DFT results

## ordered W₀.₇₅Mo₀.₂₅S₀.₂₅Se₁.₇₅ [#156]
optB88-vdW results
computed minimum direct band gap: 1.139 eV

## Cs2TaNbO6 [P4/mmm]
PBE0@PBE results
computed minimum direct band gap: 3.763 eV

## monoclinic GaAlO₃, uniaxial [100] strain of -1.6%
HSEsol results
computed minimum direct band gap: 5.456 eV
lab value: GaAlO3 (alloy, R-3c): band gap = 6.45 eV (film, XPS energy-loss onset)

## ordered Mg₀.₇₅Zn₀.₂₅O [#156]
PBE0 results
computed minimum direct band gap: 4.662 eV

## WMoSeTe3 [P3m1], -1.5% biaxial strain in the (0001) plane
HSE06@PBE results
computed minimum direct band gap: 1.434 eV

## ordered W₀.₅Mo₀.₅S₂, two-dimensional crystal, uniaxial ΔL/L_0 = +1% along the in-plane direction orthogonal to a shortest lattice vector
GLLB-SC results
computed minimum direct band gap: 2.416 eV

## ordered Sb₂Se₁.₅Te₁.₅ [#31], ε_biax = +0.5% in the (010) plane
DFT (LDA) results
computed minimum direct band gap: 0.431 eV

## CdZnO2 [Cm]
r2SCAN0 results
computed minimum direct band gap: 2.423 eV

## Pb₄MgSnTe₆ [#164], with the lattice vectors of Pb₄CdSnTe₆
PBE0 results
computed minimum direct band gap: 1.589 eV

## Cd2SSe [P3m1], at 1.5 GPa
DFT (PBE) results
computed minimum direct band gap: 0.836 eV

## In₅GaAs₂P₄ [#1]
HSE06@PBE results
computed minimum direct band gap: 1.152 eV

## WSeTe, two-dimensional crystal, uniaxial ΔL/L_0 = +2% along the in-plane direction orthogonal to a shortest lattice vector
hybrid DFT (HSE06) results
computed minimum direct band gap: 1.857 eV

## BiScO₃ [#99]
hybrid DFT (HSE06) results
computed minimum direct band gap: 3.579 eV

## ordered SnS₁.₅Se₀.₅ [#156], at a pressure of 1.5 GPa
DFT (PBE) results
computed minimum direct band gap: 0.977 eV

## ordered Mg₀.₅Zn₀.₅Sn₀.₅Ge₀.₅O₃ [#146]
TPSS results
computed minimum direct band gap: 2.594 eV

## KScZr₂O₆ [#38], with the lattice vectors of KScTi₂O₆
HSE06+D3(BJ) results
computed minimum direct band gap: 5.727 eV

## GeSi2 [Cm]
HSE06@PBE results
computed minimum direct band gap: 1.264 eV

## Cu2Se [R-3m]
GLLB-SC results
computed minimum direct band gap: 2.376 eV
lab value: Cu2Se (fluorite, Fm-3m): band gap = 1.2 eV (300 K, direct, uncertain)

## ScGa2BN4 [P3m1], on the lattice of ScAl2BN4
DFT (r2SCAN) results
computed minimum direct band gap: 2.968 eV

## ZrPCl [#115]
GW (G0W0@PBE) results
computed minimum direct band gap: 1.372 eV

## ordered Hg₀.₂₅Zn₀.₇₅S [#6], at a pressure of 3 GPa
PBE0@PBE results
computed minimum direct band gap: 3.099 eV

## GaBNP [#187], with the lattice vectors of AlBNP
DFT (PBEsol) results
remark: doubtful: the gap is so narrow that the bands may be crossed or inverted
computed minimum direct band gap: 0.321 eV

## FeAs₂S₄ [#62], at a pressure of 3 GPa
DFT (PBEsol) results
remark: doubtful
computed minimum direct band gap: 0.385 eV

## rock-salt PbSe [Fm-3m]
GW (G0W0@PBE) results
computed minimum direct band gap: 0.726 eV
lab value: smallest direct gap = 0.29 eV (rocksalt, 300 K, direct)

## NaBiSe₂ [#166]
DFT (LDA) results
computed minimum direct band gap: 1.115 eV

## β-Zr₂N₂S, strained +2.25% in shear between [11̄00] and [112̄0]
HSE06@PBE results
computed minimum direct band gap: 2.804 eV

## K2SeBr6 [Fm-3m], +2% uniaxial strain along [111], other dimensions held
PBE+D3 results
computed minimum direct band gap: 1.972 eV

## Y2InGaO6 [P-6m2]
DFT (PBE) results
computed minimum direct band gap: 2.472 eV

## HfSTe, two-dimensional crystal, isotropic in-plane strain of +3.6%
DFT (PBEsol) results
computed minimum direct band gap: 0.643 eV

## Hf₃SSe₃Te₂, two-dimensional crystal
hybrid DFT (HSE06) results
computed minimum direct band gap: 0.838 eV

## ordered NaTa₀.₅Nb₀.₅O₃ [#225]
LAK results
computed minimum direct band gap: 2.515 eV

## ordered Cs₀.₅Rb₀.₅Br [#123], with the lattice vectors of CsRbCl₂
PBE+D3(BJ) results
computed minimum direct band gap: 4.516 eV